Simulation summary

With optB86b-vdW, we obtain for BaGa2HfO6 (I-42m) a computed smallest direct gap of 2.753 eV. Calculations on ZrSn4S8Se2 (P3m1) (biaxially strained by +0.5% in the (0001) plane) with PET-OMat-S+D3(BJ) (machine-learned potential) yield an energy relative to the unstrained cell of 0.540 meV/atom and a mean in-plane stress, positive in tension of 0.740 GPa. With GFN1-xTB (tight binding), we obtain for Al5NP3As (Imm2) a volume of 19.5 Å³ per atom. Calculations on TaSnPtS6 (P3m1) (3 GPa) with DFT (PBEsol) yield a density of states within about 0.2 eV of the Fermi level of 0.229 states/eV per atom. With DFT (PBE), we obtain for Ge3Sn3N8 (P-6) (+2.4% biaxial strain in the (0001) plane) a lattice constant a of 8.716 Å, a lattice constant c of 3.252 Å, a density of 5.325 g/cm³, a mean distance to the nearest neighbour of 1.930 Å, a shortest distance from Ge to its first shell of neighbours of 1.872 Å and a longest distance from Ge to its first shell of neighbours of 1.915 Å. Calculations on Al3As2Sb (Imm2) (biaxially strained by +1% in the (001) plane) with DFT (PBEsol) (remark: without LO-TO splitting) yield a highest zone-center phonon frequency of 346 cm⁻¹. Calculations on an atomically thin sheet of Sb2O2ClBr (in-plane uniaxial ε = +2.4%, ⊥ shortest lattice translation) with PET-OMat-S+D3(BJ) (machine-learned potential) yield an energy relative to the unstrained cell of 1.414 meV/atom and a uniaxial stress, positive in tension of 0.711 N/m. Calculations on Mo2SiN (P4/mmm) with PET-OMat-S (machine-learned potential) yield a shear modulus (Hill average) of 43.75 GPa, a Young's modulus (Hill average) of 122.7 GPa, an elastic constant C11 of 283.9 GPa, an elastic constant C12 of 278.0 GPa, an elastic constant C13 of 86.52 GPa and an elastic constant C33 of 421.4 GPa. With PBEsol+SOC, we obtain for Heusler AuCuZn2 (Fm-3m) (remark: doubtful: it includes the strain energy of another functional's geometry) a formation energy of -0.14 eV per atom. Calculations on Ti (Im-3m) (at 20 GPa) with DFT (LDA) yield a volume of 13.9 Å³ per atom. Measurements on Ti (Im-3m) at ambient pressure find a volume of 17.68 Å³/atom (298 K, diffraction). With DFT (PBE), we obtain for B2NP (R3m) (biaxially strained by +3% in the (0001) plane) a lattice constant a of 3.002 Å, a lattice constant c of 14.37 Å, a density of 2.958 g/cm³, a mean distance to the nearest neighbour of 1.715 Å, a shortest distance from P to its first shell of neighbours of 1.888 Å and a longest distance from P to its first shell of neighbours of 1.955 Å. With SCAN, we obtain for ordered Sc0.5Ga0.5N (P3m1) a computed band gap of 2.59 eV.